Simulation summary

Sc8C4N [R-3m, #166] / r2SCAN / shear modulus 73 GPa / Young's modulus E 179 GPa
Ti7Nb2N9 (titanium niobium nitride) [R-3m, #166] / r2SCAN / shear modulus 200 GPa / Young's modulus E 493 GPa
BiTaO4 (bismuth tantalum oxide) [C2/c, #15] / r2SCAN / shear modulus 62 GPa / Young's modulus E 163 GPa
Rb2BaAu4 [I-42d] / r2SCAN / shear modulus 7 GPa / Young's modulus E 19 GPa
epsilon-W2C / r2SCAN / shear modulus 175 GPa / Young's modulus E 451 GPa [experiment: Young's modulus = 444 GPa (polycrystal, extrapolated to zero porosity from the density dependence)]
ordered Mg0.2Zn0.8O [P2_1, #4] / r2SCAN+rVV10 / shear modulus 42 GPa / Young's modulus E 115 GPa
KLaWO5 (potassium lanthanum tungsten oxide) [P2_12_12_1, #19] / r2SCAN / shear modulus 19 GPa / Young's modulus E 50 GPa
Co2Zn2B [C2/m] / LDA / shear modulus 54 GPa / Young's modulus E 146 GPa